First-principles data

jadeite (NaAlSi2O6) (C2/c), +1.5% biaxial strain in the (001) plane
functional: HSE06@PBE
computed lowest direct band-gap energy E$_{dir}$: 7.235 eV

Ga4TeSeS2 (P3m1), (0001)-plane biaxial strain: +1.6%
functional: PBE+D3(BJ)
computed lowest direct band-gap energy E$_{dir}$: 0.433 eV

Al$_4$Te$_2$SeS, free-standing 2D crystal
functional: DFT (LDA)
computed lowest direct band-gap energy E$_{dir}$: 1.596 eV

copper indium oxide (P6$_3$/mmc)
functional: revPBE
remark: doubtful: the gap is so narrow that the bands may be crossed or inverted
computed lowest direct band-gap energy E$_{dir}$: 0.467 eV

M-yttrium tantalate
functional: HSE06@PBE
computed lowest direct band-gap energy E$_{dir}$: 6.156 eV
experiment: band gap = 5.0 eV (transmittance)

magnesium oxide
functional: DFT (r2SCAN)
computed lowest direct band-gap energy E$_{dir}$: 5.729 eV
experiment: band gap = 7.8 eV (rock-salt, approximate)

W$_4$S$_7$Se (Pm), -0.8% biaxial strain in the (001) plane
functional: HSE06@PBE
computed lowest direct band-gap energy E$_{dir}$: 1.798 eV

GeSi$_2$O$_6$ (C2), +3% biaxial strain in the (001) plane, other dimensions held
functional: HSE06@PBE
computed lowest direct band-gap energy E$_{dir}$: 6.778 eV

otavite (CdCO3) (R-3c)
functional: HSE06@PBE
computed lowest direct band-gap energy E$_{dir}$: 5.241 eV

Zn$_5$MgO$_6$ (P3m1)
functional: DFT (LDA)
computed lowest direct band-gap energy E$_{dir}$: 0.912 eV

GaB$_2$N$_2$P (P3m1), at 15 GPa
functional: HSE06@PBE
computed lowest direct band-gap energy E$_{dir}$: 2.548 eV

4H-tin disulfide (P6$_3$mc)
functional: r2SCAN+D3(BJ)
computed lowest direct band-gap energy E$_{dir}$: 1.889 eV
experiment: SnS2 (CdI2 type, P-3m1): smallest direct gap = 2.88 eV (single crystal, forbidden direct transitions, optical absorption)